First-principles data

Task: estimate the r2SCAN+D3(BJ) result for H5As3O10 (No. 2).
Answer: V/N 9.9 Å3/atom
As measured, it has a volume of 10.29 Å³/atom (diffraction).

Task: estimate the PET-OMat-S (machine-learned potential) result for GeSi3C3Sn (No. 156).
Answer: V/N 14.2 Å3/atom